When HfMn<sub>4</sub>As<sub>2</sub>(1 0 0) [P4<sub>2</sub>/mnm, no. 136] (10.4 Å thin film) is calculated with mBEEF, the magnetic moment is 1.5 μB/atom.
We ran r2SCAN+rVV10 on the (11-20) surface of CoNi3Cu2 [P3m1] (7.4 Å film) and found that its magnetic moment is 0.7 μB/atom.
We ran DFT (PBEsol) on the (110) surface of Heusler Ni2MnSn [Fm-3m] (8.4 Å film) and found that its magnetic moment is 1.1 μB/atom.
When RhCo(1 0 1) [I4<sub>1</sub>/amd, no. 141] (13.0 Å thin film) is calculated with HSE06 hybrid DFT, the magnetic moment is 1.6 μB/atom.
When FeNi<sub>5</sub>(1 1 0) [P4/mmm, no. 123] (5.2 Å thin film) is calculated with SOGGA, the magnetic moment is 1.1 μB/atom.
When Mg2CrFeAl2O8 [Imm2] is calculated with DFT (PBEsol) (remark: not the ground state), the magnetic moment is 0.5 μB/atom.
When CaFeNiAs<sub>2</sub> [I-4m2, no. 119] is calculated with HSE06 hybrid DFT (remark: not the ground state), the magnetic moment is 0.6 μB/atom. As measured, CaFeNiAs2 (alloy, I4/mmm) has a saturation moment per atom of 0.04 μB (1.8 K, SQUID magnetization isotherm).
We ran WC on a (11-20) surface slab of RbMgCrBr<sub>6</sub> (approximately 10 Å thick, with I on the outermost Br sites) and found that its magnetic moment is 0.3 μB/atom.
We ran DFT (PBEsol) on a (010) film of FeCo5 (about 10 Å thick, with Pt for the outermost Co) and found that its magnetic moment is 1.3 μB/atom.
We ran r2SCAN meta-GGA on CoCr<sub>2</sub>Se<sub>4</sub>(1 1 0) [C2/m, no. 12] (10.2 Å thin film) and found that its magnetic moment is 1.0 μB/atom.
We ran r2SCAN meta-GGA on BaMnP<sub>2</sub>Se<sub>8</sub>(10-10) [P-3, no. 147] (15.8 Å thin film) and found that its magnetic moment is 0.2 μB/atom.
When Ni4Pt4Cu [I4/mmm] is calculated with AM05, the magnetic moment is 0.4 μB/atom.
We ran r2SCAN+rVV10 on LiCrBr4 [P2/m] and found that its magnetic moment is 0.5 μB/atom.
We ran r2SCAN meta-GGA on Hf<sub>5</sub>Cr<sub>3</sub>Zn<sub>4</sub>N<sub>4</sub> [Cm, no. 8] and found that its magnetic moment is 0.5 μB/atom.
When the (1 0 0) face of Pt6IrFe [I4/mmm] (slab thickness = 7.7 Å) is calculated with r2SCAN meta-GGA, the magnetic moment is 0.6 μB/atom.
When a 2D slab of VCl<sub>3</sub> (vanadium trichloride) [P-31m, no. 162] (number of layers: 1) is calculated with r2SCAN+D3(BJ), the magnetic moment is 0.5 μB/atom.
We ran r2SCAN meta-GGA on the (110) surface of Ti4CrN5 [I4/mmm] (8.4 Å film) (remark: not the ground state) and found that its magnetic moment is 0.3 μB/atom.
We ran DFT (PBEsol) on the (100) surface of Ti2VGe2 [P4/mbm] (9.8 Å film) and found that its magnetic moment is 0.2 μB/atom.
We ran HSE06 hybrid DFT on Fe<sub>3</sub>Co<sub>2</sub>Pt(10-10) [P-3m1, no. 164] (3.5 Å thin film) (remark: doubtful) and found that its magnetic moment is 2.4 μB/atom.
We ran HSEsol on C14 Mg<sub>2</sub>Er and found that its magnetic moment is 1.1 μB/atom.
We ran HSE06 hybrid DFT on Np<sub>2</sub>Rh<sub>2</sub>In(1 0 0) [P4/mbm, no. 127] (3.7 Å thin film) and found that its magnetic moment is 1.7 μB/atom.
We ran HISS on Be<sub>3</sub>Mn<sub>4</sub>Si<sub>3</sub>O<sub>12</sub>Se [P-43n, no. 218] (remark: not the ground state) and found that its magnetic moment is 0.9 μB/atom.
We ran HSE06 hybrid DFT on the (11-20) surface of MgSc2MnO6 [R-3] (10.5 Å film) and found that its magnetic moment is 0.3 μB/atom.
When FePd<sub>8</sub> [I4/mmm, no. 139] is calculated with HSE06 hybrid DFT, the magnetic moment is 0.7 μB/atom.
We ran DFT (PBEsol) on a (0001) film of Ti4Al3 (about 11 Å thick, with Si for the outermost Al) and found that its magnetic moment is 0.2 μB/atom.
We ran EV93 on the (110) surface of VMn2Zn [P4/mmm] (8.2 Å film) (remark: doubtful) and found that its magnetic moment is 1.0 μB/atom.
When Cs<sub>2</sub>MoOBr<sub>5</sub>(1 0 0) [I4mm, no. 107] (3.7 Å thin film) is calculated with HSE06 hybrid DFT, the magnetic moment is 0.1 μB/atom.
When MnPt<sub>7</sub>Si<sub>2</sub>(1 0 0) [I4/mmm, no. 139] (5.9 Å thin film) is calculated with r2SCAN+rVV10 (remark: not the ground state), the magnetic moment is 0.5 μB/atom.
When Hf<sub>2</sub>NiAg<sub>3</sub> [P4mm, no. 99] is calculated with DFT (PBEsol), the magnetic moment is 0.0 μB/atom.
When TiMn<sub>2</sub>S<sub>6</sub> [C2/m, no. 12] is calculated with r2SCAN meta-GGA, the magnetic moment is 0.7 μB/atom.
When NbAu6Ni [P4/mmm] is calculated with DFT-LDA, the magnetic moment is 0.0 μB/atom.
We ran DFT-LDA on V<sub>2</sub>IrTe<sub>6</sub>(1 1 0) [C2/m, no. 12] (7.7 Å thin film) and found that its magnetic moment is 0.2 μB/atom.